Simulation summary

* SnSi3C4 (space group R3m): GGA-PBE lattice parameter a 3.225 angstrom, unit-cell edge length c 31.79 angstrom
* chromium(III) vanadate-III: r²SCAN largest on-site spin moment 2.817 μB [experiment: ordered moment 2.1 μB (powder, for Cr, 4.2 K, low-resolution neutron diffraction)]